DFT results

Formula	Symmetry	System	Method	Remark	Result	measured
Hg₂CdTe₃	Cc	-	r2SCAN meta-GGA	-	volume per atom 35 Å³/atom	-
lapieite (CuNiSbS₃)	-	(001)-oriented surface, spin polarization neglected	r2SCAN meta-GGA	-	specific surface energy 0.3 J/m2	-
LuInO3	P63cm	-	r²SCANh	without LO-TO splitting	top zone-centre optical mode 658 cm-1	-
TmZnSn2	P4/nmm	-	r2SCAN meta-GGA	-	mass density 8.69 g cm⁻³; energy relative to the most stable decomposition products 33 meV/atom; density of states at the Fermi level 0.39 per eV per atom	-
Mo3Al8	C2/m	-	r2SCAN meta-GGA	-	E_form -0.4 eV/atom	-
AlVO₄	P-1	-	Meep, on r²SCAN+U with the gap of HSE06	-	WGP ER (λ = 365 nm) 0.0 dB; WGP transmittance at 365 nm 96 %	-
orthorhombic BaNb₂O₆	C222₁	-	HSE06 hybrid DFT	-	theoretical energy gap 4.5 eV	band gap = 3.77 eV (powder, diffuse reflectance)
Ho₂Ir₂Al	Immm	-	r2SCAN meta-GGA	-	volume per atom 20 Å³/atom	-
Ruddlesden-Popper Sr₃Fe₂O₆	-	-	r2SCAN meta-GGA	-	maximum local magnetic moment 3.57 μ_B; net magnetization 0.00 T; energy of the lowest non-ferromagnetic order relative to the ferromagnetic state -265 meV per magnetic atom	-
ordered PdIn₀.₅Ga₀.₅	P6₃/mmc	-	r2SCAN meta-GGA	-	rms Fermi velocity 9.62 10⁵ m/s; plasma energy along the a direction 6.73 eV; b-axis plasma energy ħω_p 6.73 eV; ħω_p,c 4.24 eV	-
sigma-phase Ta₂Al	-	-	r2SCAN meta-GGA	-	mass density 12.69 g cm⁻³; energy relative to the most stable decomposition products -40 meV/atom; cohesive energy (E_coh) 6.80 eV/atom; density of states at the Fermi level 0.52 per eV per atom	density = 12.774 g/cm³ (X-ray)
La₂Pd₄GaGe₃	P4mm	spin-orbit: if heavy	phonons alone in r²SCAN, at 300 K	-	phonon-limited electrical resistivity at 300 K 66.11 uOhm cm; electron MFP at 300 K (r²SCAN, incl. SOC correction if any) 2.5 nm	-
K2As2P	Fmmm	-	DD-RSH-CAM with spin-orbit coupling	-	theoretical DD-RSH-CAM minimum direct gap minus fundamental gap 0.00 eV	-
TaBe₂B₂	I4/mmm	-	the bands' velocities (r²SCAN, with PBEsol's spin-orbit correction)	-	plasma frequency ωp (r²SCAN, with any spin-orbit correction) 7.14 eV	-
RhSbS	P2₁3	-	PBEsol, with HSE06's band energies	-	valence-band DOS mass m*_DOS based on HSE06 band energies 1.46 mₑ; electron weighted mobility μw (mobility × DOS mass^(3/2)) 150 cm²/Vs	-
HfTiN2	R-3m	-	r2SCAN meta-GGA	-	rms Fermi velocity 7.12 10⁵ m/s; plasma energy along the a direction 7.31 eV; b-axis plasma energy ħω_p 7.31 eV; ħω_p,c 6.27 eV	-